First-principles data

crystal  space group  system  functional  remark  result  expt.
Li3GaBr4  Pm-3m  -  r2SCAN+rVV10  -  mass density 3.64 g/cm^3; energy relative to competing phases 123 meV atom⁻¹; atomization energy per atom 3.07 eV atom⁻¹  -
ThLaI6  I4/m  -  a fit to the RPA's screening (on r2SCAN's bands)  -  range-separation parameter μ 1.15 Å⁻¹  -
CoGeO3  Fddd  -  r2SCAN+U  -  average volume per atom 10 Å³/atom  CoGeO3 (C2/c): volume = 11.11 Å³/atom (diffraction)
BaTa2O6  Cmcm  -  r2SCAN  -  mass density 7.47 g/cm^3; energy relative to competing phases 26 meV atom⁻¹; atomization energy per atom 7.15 eV atom⁻¹  BaTa2O6 (hexagonal, P6/mmm): density = 7.65 g/cm³ (experimental density)
Zn2PtTi  F-43m  -  r2SCAN  -  E_f -0.6 eV atom⁻¹  -
clinopyroxene MnNaGe2O6  -  -  r2SCAN+U+rVV10  -  mass density 4.64 g/cm^3; energy relative to competing phases 1 meV atom⁻¹  -
Nb3KO6  P-62m  -  r2SCAN  -  magnetic moment per atom 0.0 μB/atom  -
CoF3  C222_1  -  r2SCAN+U  -  largest atom-resolved magnetic moment 3.09 Bohr magnetons; saturation magnetic polarisation J_s 0.00 T; energetic preference for ferromagnetism over the lowest-lying alternative ordering -112 meV per magnetic atom  CoF3 (rhombohedral VF3 type, R-3c): ordered moment = 4.4 μB (for Co, neutron diffraction)
PbICl  Pnma  -  r2SCAN+rVV10  -  mass density 6.79 g/cm^3; energy relative to competing phases -6 meV atom⁻¹; atomization energy per atom 3.06 eV atom⁻¹  -
Ag7CuAs4O14Cl  Cc  -  r2SCAN  the magnetic order is undecided  largest atom-resolved magnetic moment 0.69 Bohr magnetons; saturation magnetic polarisation J_s 0.03 T  -
MnVNb  Imma  -  r2SCAN  -  average volume per atom 14 Å³/atom  -
Li4TeO5  P-1  -  PBE  -  mass density 4.09 g/cm^3; energy relative to competing phases -31 meV atom⁻¹; atomization energy per atom 4.18 eV atom⁻¹  -
ThP2S6  P4_2/m  -  r2SCAN+rVV10  -  mass density 3.43 g/cm^3; energy relative to competing phases -29 meV atom⁻¹; atomization energy per atom 4.53 eV atom⁻¹  -
BiBaF6  Cmme  -  PBEsol  -  E_f -2.8 eV atom⁻¹  -
RbAu2TaSe4  Ama2  -  PBE  -  mass density 6.42 g/cm^3; energy relative to competing phases 4 meV atom⁻¹; atomization energy per atom 3.83 eV atom⁻¹  -
Ta2Si4C7  P-3m1  -  PBE  -  E_f 0.0 eV atom⁻¹  -
Cu3KTe2  P6_3/mmc  -  r2SCAN  -  average volume per atom 31 Å³/atom  Cu3KTe2 (C2/m): volume = 23.66 Å³/atom (diffraction)
Zn3Cs2Te4  Ibam  -  PBE  -  E_f -0.7 eV atom⁻¹  -
Sn2Ba  P-3m1  -  PBE  -  average volume per atom 36 Å³/atom  volume = 34.65 Å³/atom (293 K, diffraction)
RbSnIBr2  Pnma  -  r2SCAN+rVV10  -  mass density 4.26 g/cm^3; energy relative to competing phases 26 meV atom⁻¹; atomization energy per atom 2.95 eV atom⁻¹  -
FeO2  I-42d  double counting: following, kelvin: 600  PBEsol+DMFT at 600 K  -  magnetic-ion share of the DOS at whichever edge of that gap has the smaller share 0.0 %  -
Fe4TiP12  Im-3  -  r2SCAN  -  largest atom-resolved magnetic moment 0.86 Bohr magnetons; saturation magnetic polarisation J_s 0.01 T; absolute value of the spin polarization at E_F 89 %; energetic preference for ferromagnetism over the lowest-lying alternative ordering 25 meV per magnetic atom  -
BeCuBa3O5  P2_1/m  -  r2SCAN  -  calculated smallest valence-to-conduction band separation at the same k-point 1.74 eV  -
AlGaLa2O6  C2/m  -  r2SCAN  -  mass density 6.89 g/cm^3; energy relative to competing phases 4 meV atom⁻¹; atomization energy per atom 6.42 eV atom⁻¹  -
NaP2N3H2  P31m  -  HSE06  -  average volume per atom 14 Å³/atom  -
V2CaO5  Pmmn  -  r2SCAN+U  -  largest atom-resolved magnetic moment 0.71 Bohr magnetons; saturation magnetic polarisation J_s 0.00 T; energetic preference for ferromagnetism over the lowest-lying alternative ordering -15 meV per magnetic atom  -
CoMnB2  P2_1/m  -  r2SCAN  -  largest atom-resolved magnetic moment 2.15 Bohr magnetons; saturation magnetic polarisation J_s 0.00 T; absolute value of the spin polarization at E_F 0.0 %; energetic preference for ferromagnetism over the lowest-lying alternative ordering -10.1 meV per magnetic atom  Co0.5Mn0.5B (alloy, Pnma): saturation moment per atom = 0.4245 μB (VSM)
Rh2S3  R-3c  -  HSE06  -  calculated bandgap 1.2 eV  Rh2S3 (Pbcn): band gap = 0.8 eV (300 K, thermal activation)
NaRbO2  Pmmn  -  r2SCAN  -  mass of O2 liberated in step 1 per unit mass of starting material 5.7 %  -
Al4Cu4Mn4Y  I4/mmm  -  r2SCAN  -  DOS at the Fermi level 0.439 per eV per atom  -
NiS4  P2/m  -  r2SCAN+rVV10  -  magnetic moment per atom 0.2 μB/atom  -
NaTiF4  P21/c  -  r2SCAN+U  -  maximum altermagnetic spin splitting 0.01 eV; E(lowest non-altermagnetic order) − E(lowest altermagnetic order) 0.0 meV per magnetic atom  -